* HfGeO4 (I41/a): r2SCAN atomic volume 10.3 Å³ per atom; vs lab value: volume 10.34 Å³/atom (diffraction)
* UNi2P2 (I4/mmm), compare: structure: RPBE GGA-RPBE energy gap 0.00 eV
* Mo6Mg3K2O16 (P-3m1): r2SCAN weighted surface energy γ̄ (Wulff shape) 0.75 J/m^2, Wulff area fraction of the main facet family 56 %, flatness of the Wulff polyhedron 3.16, elongation of the equilibrium crystal shape 1
* FeB-type lanthanum monosilicide: r2SCAN+rVV10 largest atomic magnetic moment 0.08 Bohr magnetons, magnetisation μ0M 0.00 T, Fermi-level spin polarization magnitude 0.00 %, min(E_non-FM) − EFM -7 meV per magnetic atom
* Nd4Si2O7Te2Se (I41/amd), (101) surface: r2SCAN (remark: 4f levels left out) VBM depth below vacuum 5.51 eV
* CrGe2 (I4/mcm): r2SCAN bulk modulus B0 70 GPa
* Mg2Bi2Ca2O9 (P-3c1): r2SCAN ρ 5.83 g/cm³, E_hull (compound itself excluded from the hull) 34 meV/atom, crystal binding energy relative to isolated atoms 4.64 eV atom⁻¹
* RbCsC2O4 (P2_1/c): r2SCAN+rVV10 atomic volume 17.4 Å³ per atom
* Mn2Si (P6_3/mmc): r2SCAN net magnetic moment μ 2.01 μB/atom
* silicon disulfide (Fdd2): r2SCAN+rVV10 net magnetic moment μ 0.00 μB/atom
* NbB3 (C2/c): r2SCAN net magnetic moment μ 0.00 μB/atom
* GaTeCl (Pnnm): HSE06 calculated band-gap energy 3.08 eV